Rb2MoO4 (space group No. 12) / r2SCAN / mean atomic volume 20.2 Å³/atom [expt.: volume = 20.24 Å³/atom (diffraction)]
Hf6Co16Ge7 (space group No. 225) / r2SCAN / mean atomic volume 13.1 Å³/atom
Sr2Ru3O10 (space group No. 2) / r2SCAN / mean atomic volume 13.3 Å³/atom
NiSi2P3 (space group No. 44), (010) slab, treated as non-magnetic / r2SCAN / work function φ 5.60 eV